{"compound": "monoclinic HfNb3C2N2", "space_group": "Cm", "method": "DFT (PBEsol)", "electronic DOS in a window of about ±0.2 eV centered on the Fermi energy [states/eV per atom]": 0.369, "G_VRH [GPa]": 154.3, "VRH-averaged elastic modulus E [GPa]": 396.6, "VRH Poisson's ratio": 0.285, "longitudinal sound speed in the polycrystalline material [km/s]": 7.297, "transverse sound velocity v_t of the polycrystalline aggregate [km/s]": 3.998}
{"compound": "monoclinic AuTe2Cl", "space_group": "Cm", "system": "(010) surface, 4.0 Å film", "method": "r2SCAN meta-GGA", "average nearest-neighbor distance ⟨d_NN⟩ [Å]": 2.517, "height difference between the highest and lowest nuclei in the film [Å]": 4.303, "shortest nearest-neighbor distance [Å]": 2.319}
{"compound": "cubic Ni3Sb", "space_group": "Pm-3m", "system": "(111) surface, 8.5 Å film", "method": "DFT-LDA", "remark": "doubtful: it includes the strain energy of another functional's geometry", "surface energy σ [J m-2]": 1.5}
{"compound": "rhombohedral ordered Rb0.5Na0.5HgBr3", "space_group": "R-3", "system": "(11-20) surface, 14.2 Å film", "method": "DFT (PBEsol)", "remark": "doubtful: the cells may differ in a second way, such as a distortion that only some of them made, so their differences needn't come from the stated change", "surface energy σ [J m-2]": 0.1}
{"compound": "VW2B2", "space_group": "P4/mbm", "system": "neutral H interstitial, 30-atom cell", "method": "DFT (PBEsol)", "electronic DOS in a window of about ±0.4 eV centered on the Fermi energy [states/eV per atom]": 0.461}
{"compound": "rhombohedral Nb3N2", "space_group": "R-3c", "system": "(10-11) surface, 4.3 Å film", "method": "DFT (PBEsol)", "surface energy σ [J m-2]": 2.6}
{"compound": "orthorhombic NbMoTi2O8", "space_group": "C222", "method": "r2SCAN meta-GGA", "unit-cell edge length a [Å]": 5.493, "unit-cell parameter b [Å]": 9.792, "cell parameter along the c axis [Å]": 5.497, "density ρ [g cm⁻³]": 4.634, "average nearest-neighbor distance ⟨d_NN⟩ [Å]": 1.968, "average distance between Ti and its 6 nearest neighbours [Å]": 1.981}
{"compound": "tetragonal MoGeSi", "space_group": "P4/nmm", "system": "(100) surface, 6.8 Å film", "method": "DFT (PBEsol)", "workfunction [eV]": 4.7}
{"compound": "Hf4GeSi", "space_group": "P4/mcc", "method": "r2SCAN+rVV10+SOC", "remark": "doubtful", "electronic DOS in a window of about ±0.4 eV centered on the Fermi energy [states/eV per atom]": 0.368}
{"compound": "monoclinic SrMg3C8", "space_group": "Cm", "method": "r2SCAN meta-GGA", "V/N [Å^3/atom]": 14}
{"compound": "tetragonal AgCd2AlO4", "space_group": "I-42m", "system": "(100) surface, 12.6 Å film", "method": "r2SCAN+rVV10", "E_vac − E_CBM [eV]": 6.2}
{"compound": "GaAl4N5", "space_group": "I4/m", "system": "(110) surface, 13.7 Å film", "method": "PET-OMat-S (machine-learned potential)", "surface energy σ [J m-2]": 2.0}
{"compound": "monoclinic ordered NbAs0.5P0.5", "space_group": "C2", "system": "Sb_P (site 2 of 2), 1 in 9", "method": "HSE06 hybrid DFT", "calculated energy gap between occupied and unoccupied states [eV]": 0.000}
{"compound": "triclinic Na4Zr2Ge4SO13", "space_group": "P1", "method": "DSH", "calculated largest E_g near the Fermi energy [eV]": 6.519, "calculated energy gap between occupied and unoccupied states [eV]": 6.519}
{"compound": "rhombohedral gallium(II) telluride", "space_group": "R-3m", "system": "ultrathin sheet, 1 layer", "method": "HSE06+D3", "average nearest-neighbor distance ⟨d_NN⟩ [Å]": 2.554, "thickness between the outermost atoms [Å]": 4.941, "unit-cell edge length a [Å]": 4.084}
{"compound": "Li2SnO3", "space_group": "Cmc21", "system": "(100) surface, 10.1 Å film", "method": "DFT (PBEsol)", "surface energy σ [J m-2]": 0.6}
{"compound": "hexagonal Hf5In", "space_group": "P-62m", "system": "Zr_Hf (next to 10 Hf and 2 In), 1 in 30", "method": "BEEF-vdW", "electronic DOS in a window of about ±0.4 eV centered on the Fermi energy [states/eV per atom]": 0.839}
{"compound": "cubic Ba2ZrSnO6", "space_group": "Fm-3m", "system": "Se_O, 1 in 24", "measured": "undoped BaZr0.5Sn0.5O3 (alloy, Pm-3m): band gap 4.2 eV (UV-vis diffuse reflectance at room temperature)", "method": "HSE06 hybrid DFT", "calculated largest E_g near the Fermi energy [eV]": 4.744, "calculated energy gap between occupied and unoccupied states [eV]": 4.744}
{"compound": "Ca2Sn2SeS3", "space_group": "I4/mmm", "method": "r2SCAN meta-GGA", "G_VRH [GPa]": 33.02, "VRH-averaged elastic modulus E [GPa]": 83.33, "E_mix (ref. CaSnS2 and CaSnSe2, both P4/mmm) [meV atom⁻¹]": 4.245, "VRH Poisson's ratio": 0.262, "longitudinal sound speed in the polycrystalline material [km/s]": 4.970, "transverse sound velocity v_t of the polycrystalline aggregate [km/s]": 2.824}
{"compound": "rhombohedral LiHoSe2", "space_group": "R-3m", "system": "(11-20) surface, 4.0 Å film", "method": "DFT (PBEsol)", "E_vac − E_CBM [eV]": 5.0}
{"compound": "ScPdGa", "system": "(001)-oriented film, about 8 Å thick, with Si for the outermost Ga", "method": "r2SCAN meta-GGA", "workfunction [eV]": 4.4}
{"compound": "MnCoSi2", "space_group": "P4/mmm", "method": "SOGGA", "electronic DOS in a window of about ±0.4 eV centered on the Fermi energy [states/eV per atom]": 0.384}
{"compound": "monoclinic Hf6VC7", "space_group": "C2/m", "system": "v_C^0 (site 2 of 4), 42-atom cell, from the pure elements", "method": "HSE06 hybrid DFT", "remark": "doubtful: it includes the strain energy of another functional's geometry", "energy of formation [eV]": 1.0}
{"compound": "tetragonal ordered FeIr2Ga0.5Al0.5", "space_group": "P4/mmm", "method": "PBEsol+DMFT", "maximum long-time d-shell magnetic moment in the paramagnetic phase [Bohr magnetons]": 2.888, "instantaneous d-shell moment (maximum over sites) [Bohr magnetons]": 3.031}
{"compound": "Y4Au3Al", "space_group": "Pmm2", "system": "Cu substituting for Au (site 1 of 3), 1 in 12", "method": "r2SCAN meta-GGA", "unit-cell edge length a [Å]": 3.773, "unit-cell parameter b [Å]": 4.570, "cell parameter along the c axis [Å]": 11.12, "mean dopant-site bond length (CN = 9) [Å]": 2.977, "relative variation of the volume per atom [%]": -0.574}
{"compound": "YPd3Se4", "space_group": "Pm-3n", "method": "HISS", "calculated energy gap between occupied and unoccupied states [eV]": 0.000}
{"compound": "Pd2AuSn", "space_group": "P4/mmm", "system": "neutral Pd vacancy (next to 4 Au, 4 Pd and 4 Sn), 32-atom cell", "method": "DFT (PBEsol)", "electronic DOS in a window of about ±0.4 eV centered on the Fermi energy [states/eV per atom]": 0.488}
{"compound": "orthorhombic Sc3NiCu2", "space_group": "Cmmm", "system": "(010) surface, 13.4 Å film", "method": "r2SCAN+rVV10", "surface energy σ [J m-2]": 1.6}
{"compound": "tetragonal YScRh2Te2", "space_group": "P-4m2", "method": "HSEsol", "remark": "doubtful: it includes the strain energy of another functional's geometry", "E_mix (ref. ScRhTe and YRhTe, both F-43m) [meV atom⁻¹]": 11.55}
{"compound": "orthorhombic ordered Hf0.5Ti3.5CN", "space_group": "Pmm2", "system": "V_Ti^0 (site 2 of 5), 36-atom cell, from the pure elements", "method": "r2SCAN meta-GGA", "energy of formation [eV]": 4.1}
{"compound": "monoclinic InGa2As2Sb", "space_group": "Cm", "method": "HSE06 hybrid DFT", "V/N [Å^3/atom]": 27}
{"compound": "orthorhombic ordered V2Hf0.5Ti0.5O5", "space_group": "Amm2", "system": "S_O (next to 1 Hf and 2 V), 1 in 30", "method": "r2SCAN+D3(BJ)-ATM", "net μ_spin per cell [Bohr magnetons]": 24, "largest local spin magnetic moment μ_spin [Bohr magnetons]": 1.628}